crystal	symmetry	system	functional	remark	atomic volume [Å³ per atom]	lab value
V3GaO8	Cm, No. 8	-2.4% uniaxial strain along [010]	r2SCANh	doubtful: the cell isn't fully relaxed	11.1	-
Ga2O3	Pnnm, No. 58	-	PET-MAD-S 1.6 (machine-learned potential)	-	14.4	Ga2O3 (C2/m): volume = 10.44 Å³/atom (273 K, diffraction)